Crystal, Space group, Case, experiment, Theory, Remark, Result
SrMgZnAl2, No. 119, -, -, MACE-MPA-0 (machine-learned potential), -, bulk modulus 40 GPa
Mg2GeO4, No. 74, -, "Mg2GeO4 (spinel, Fd-3m): optical gap 5.1 eV (film, spectroscopic ellipsometry)", HSE, -, calculated band gap 4.94 eV
Rb2HfCl6, No. 164, same cell size and shape as Rb2TiCl6, -, r²SCAN, -, lowest optical phonon at the zone centre (negative if imaginary) 42.84 cm⁻¹; mean electronic relative permittivity 2.942; long-wavelength refractive index (mean over directions) 1.715; birefringence (extraordinary less ordinary index) -0.024
Sn2GeSi9, P3m1, -, -, AM05, -, formation energy 0.11 eV/atom
In3AlP2As2, No. 156, -4.5% uniaxial deformation along [1-100], -, GGA-PBEsol, -, volume 24.9 Å³/atom
RbK2NaCl4, No. 10, -, -, QSGW, -, calculated band gap 8.84 eV
Cd2PAt, No. 122, -, -, SCAN, -, volume 32.8 Å³/atom
NaAgCdGeSe4, No. 82, "ε = +1% along [100], all other strain components zero", -, HSE, without LO-TO splitting, highest zone-center phonon frequency 277 cm-1
RbPtF6, R-3m, -, "RbPtF6 (R-3): highest zone-centre phonon 639 cm⁻¹ (powder, 295 K, Raman)", GGA-PBEsol, without LO-TO splitting, highest zone-center phonon frequency 619 cm-1
RbHg4P2Bi, No. 166, -, -, HSE, -, density of states within about 0.2 eV of the Fermi level 0.149 states/eV per atom
YB, R-3m, -, -, r²SCAN, without LO-TO splitting, highest zone-center phonon frequency 642 cm-1
YAgSeS, No. 156, -, -, HSEsol, -, calculated smallest direct gap 2.622 eV